DFT results

Calculations on 3R-NbSe₂ with HSE06+D3(BJ) yield a DOS within ~0.2 eV of E_F of 0.682 states/eV per atom and an average band velocity magnitude at E_F of 3.331 10⁵ m/s. Calculations on intermetallic MoAu₃ (No. 166) with PBEsol yield a bulk modulus K of 199 GPa. With r²SCAN, we obtain for Li₆As₂O₆SeS (No. 146) a lowest optical phonon frequency at Γ (imaginary shown as negative) of 77.06 cm-1. With r²SCAN, we obtain for barium tin oxide (Ba₃Sn₂O₇) (No. 65) (+1% (001) biaxial strain) an a-axis length of 4.206 Å, a length of lattice vector c of 4.063 Å, a ρ_calc of 6.589 g/cc, a mean nearest-neighbour distance of 2.253 Å, a shortest Ba–neighbor distance in the first coordination shell of 2.810 Å and a maximum first-shell Ba–neighbour separation r_max of 2.949 Å. With PBEsol, we obtain for KAgAlGaS4 (I-4) a volume per atom of 23 Å³ per atom. Calculations on PbZn₃SSe₃ (No. 8) with r2SCAN50+SOC yield a computed minimum direct energy gap of 4.635 eV. In the lab, SrPtSi3 (I4mm) shows a Debye temperature of 343 K (polycrystal, calorimetric, low-temperature heat capacity). Calculations on strontium platinum silicide (SrPtSi₃) (No. 107) with PBEsol yield a single-crystal elastic constant C33 of 187.2 GPa, a single-crystal elastic constant C44 of 66.24 GPa, a Poisson's ratio (Voigt–Reuss–Hill average) of 0.280, a polycrystalline longitudinal sound velocity of 5.227 km/s, a S-wave velocity of the polycrystalline material of 2.891 km/s and a Debye characteristic temperature from elastic data of 364.8 K. Calculations on indium aluminum antimonide (InAl₂Sb₃) (No. 119) with PBEsol yield a single-crystal elastic constant C33 of 72.60 GPa, a single-crystal elastic constant C44 of 33.02 GPa, a Poisson's ratio (Voigt–Reuss–Hill average) of 0.280, an empirical-model Hv of 3.901 GPa, a polycrystalline longitudinal sound velocity of 4.209 km/s and a S-wave velocity of the polycrystalline material of 2.328 km/s. Calculations on Ba3LaO4 (C2/m) (-1.5% biaxial strain in the (001) plane) with r²SCAN yield a computed band gap of 0.0 eV. With TM, we obtain for ordered HgS₀.₂Se₀.₈ (No. 139) a heat of formation of -0.1 eV atom⁻¹. With r²SCAN, we obtain for zinc indium selenide (ZnIn₂Se₄) (No. 111) a hole effective mass m_h* harmonically averaged over directions of 0.342 m0. Calculations on manganese nitride (Mn₂N) (No. 58) with r2SCAN+rVV10 yield a volume per atom of 10 Å³ per atom. Calculations on ordered Mg₀.₅Zn₀.₅Te (No. 115) (+0.5% (100) biaxial strain) with PBEsol on HSE06 bands + SOC yield a directionally averaged electron mobility at room temperature of 595.5 cm²/Vs, a 300 K electron mobility averaged within the strain plane of 597.8 cm²/Vs, a 300 K electron mobility, perpendicular to the plane of strain of 590.9 cm²/Vs, a μ_p at room temperature (isotropic average) of 65.19 cm²/Vs, a hole mobility at room temperature averaged over directions in the strained plane of 51.02 cm²/Vs and a hole drift mobility perpendicular to the plane of strain (T = 300 K) of 93.54 cm²/Vs. Calculations on Cs₂Li₄Br₅Cl (No. 121) (at 1.5 gigapascals) with PET-OMat-S+D3(BJ) (machine-learned potential) yield a volume per atom of 26 Å³ per atom. With HSE06, we obtain for Fr6O2IBr (P-6m2) (remark: doubtful: it includes the strain energy of another functional's geometry) a mixing enthalpy with respect to P63/mmc Fr₃OI and P63/mmc Fr₃OBr of 2.143 meV per atom. Calculations on Cd3HgSTe3 (Pm) with evGW0@r2SCAN yield a computed band gap of 0.8 eV. With PET-OMat-S (machine-learned potential), we obtain for intermetallic MoPt₂Cu (No. 123) a single-crystal elastic constant C44 of 109.9 GPa, a Poisson's ratio (Voigt–Reuss–Hill average) of 0.303, a polycrystalline longitudinal sound velocity of 4.614 km/s, a S-wave velocity of the polycrystalline material of 2.453 km/s and a Debye characteristic temperature from elastic data of 334.1 K. With revTPSS, we obtain for TaWSi2C4 (P3m1) a heat of formation of 0.1 eV atom⁻¹. With r²SCAN, we obtain for HfTi3P2 (I4mm) a c-axis resistivity–mean free path product of 43.30 10⁻¹⁶ Ω m². With SCAN, we obtain for MgHf3O4 (Pm-3m) a volume per atom of 11 Å³ per atom. Calculations on intermetallic RhCu₈ (No. 139) with HSE06 yield a heat of formation of 0.0 eV atom⁻¹. Calculations on NiAsSe (Pmn21) with PBEsol yield a heat of formation of -0.3 eV atom⁻¹. Calculations on lanthanum aluminum telluride (LaAlTe₂) (No. 6) with r2SCAN+SOC yield a hole effective mass m_h* harmonically averaged over directions of 0.185 m0. With PET-OMat-S (machine-learned potential), we obtain for intermetallic CaMg₂Pt₂ (No. 139) a volume per atom of 21 Å³ per atom.